- orthorhombic ordered AlP0.25As0.75 in No. 25: PBEsol shear modulus (Hill average) 40.99 GPa, Young's modulus (Hill average) 104.2 GPa, Poisson's ratio (Hill average) 0.271, Vickers hardness (empirical estimate) 6.190 GPa, longitudinal speed of sound in a polycrystal 6.205 km/s
- c-boron arsenide: rev-vdW-DF2 shear modulus (Hill average) 122.8 GPa, Young's modulus (Hill average) 282.2 GPa; vs measured: shear modulus 128 GPa (zinc blende, single crystal, from measured elastic constants), Young's modulus 388 GPa (cubic, single crystal)
- tetragonal Cd2 Hg1 Te3 in No. 119: LDA+U shear modulus (Hill average) 14.74 GPa, Young's modulus (Hill average) 39.96 GPa, elastic constant C11 70.61 GPa, elastic constant C12 28.73 GPa, elastic constant C13 40.19 GPa, elastic constant C33 56.73 GPa
- rock-salt germanium selenide: PBE shear modulus (Hill average) 43.05 GPa, Young's modulus (Hill average) 103.4 GPa, elastic constant C11 155.8 GPa, elastic constant C12 8.44 GPa, elastic constant C44 29.57 GPa, Poisson's ratio (Hill average) 0.201
- tetragonal ordered ZnSe0.5S0.5 in No. 115: rev-vdW-DF2 shear modulus (Hill average) 28.71 GPa, Young's modulus (Hill average) 75.09 GPa, elastic constant C11 111.4 GPa, elastic constant C12 31.20 GPa, elastic constant C13 53.35 GPa
- MnCo3 in Pm-3m: PET-OMat-S (machine-learned potential) shear modulus (Hill average) 143.6 GPa, Young's modulus (Hill average) 299.4 GPa, elastic constant C11 221.7 GPa, elastic constant C12 52.69 GPa, elastic constant C44 204.9 GPa, Poisson's ratio (Hill average) 0.042
- rhombohedral Mn3 O6 S1 in No. 146: PET-OMat-S (machine-learned potential) shear modulus (Hill average) 58.22 GPa, Young's modulus (Hill average) 152.2 GPa, elastic constant C11 264.4 GPa, elastic constant C12 129.7 GPa, elastic constant C13 70.55 GPa, elastic constant C33 167.5 GPa
- tetragonal ordered CuMnAs0.5Sb0.5 in No. 99: MACE-MPA-0 (machine-learned potential) (remark: not the ground state) shear modulus (Hill average) 14.15 GPa, Young's modulus (Hill average) 39.11 GPa, elastic constant C11 83.07 GPa, elastic constant C12 25.82 GPa, elastic constant C13 44.97 GPa, elastic constant C33 117.5 GPa
- cubic ZnIn2S4 in Fd-3m: PET-OMat-S (machine-learned potential) shear modulus (Hill average) 29.56 GPa, Young's modulus (Hill average) 77.23 GPa, elastic constant C11 90.37 GPa, elastic constant C12 54.46 GPa, elastic constant C44 41.29 GPa, Poisson's ratio (Hill average) 0.306
- galena (PbS) in Fm-3m, started as Pmmn: LDA shear modulus (Hill average) 35.25 GPa, Young's modulus (Hill average) 89.56 GPa, energy relative to the rocksalt structure -0.62 meV/atom, Poisson's ratio (Hill average) 0.270, longitudinal speed of sound in a polycrystal 3.752 km/s, transverse speed of sound in a polycrystal 2.105 km/s; vs measured: shear modulus 31.9 GPa (galena, 298 K, Voigt-Reuss-Hill average), Young's modulus 83.3 GPa (galena), Poisson's ratio 0.28 (rock salt, ultrasonic sound velocity), longitudinal speed of sound 3460 m/s (NaCl type), transverse speed of sound 1900 m/s, or 1.9 km/s (300 K, ultrasonic pulse-echo)
- trigonal ordered Hg0.5Zn0.5S0.5Te0.5 in No. 156: Stillinger-Weber (force field) shear modulus (Hill average) 22.02 GPa, Young's modulus (Hill average) 60.15 GPa, elastic constant C11 109.8 GPa, elastic constant C12 65.82 GPa, elastic constant C13 56.03 GPa, elastic constant C33 100.6 GPa
- fcc iron: EAM (force field) (remark: not the ground state) shear modulus (Hill average) 12.38 GPa, Young's modulus (Hill average) 34.38 GPa, elastic constant C11 68.84 GPa, elastic constant C12 43.10 GPa, elastic constant C44 12.06 GPa, Poisson's ratio (Hill average) 0.389; vs measured: Young's modulus 120 GPa (austenite (fcc), 1185 K, dynamic technique), C11 154 GPa (fcc, 1428 K), C12 122 GPa (fcc, 1428 K), C44 77 GPa (fcc, 1428 K); Fe (Im-3m): Poisson's ratio 0.293 (293 K, soft); Fe (α bcc, Im-3m): shear modulus 82 GPa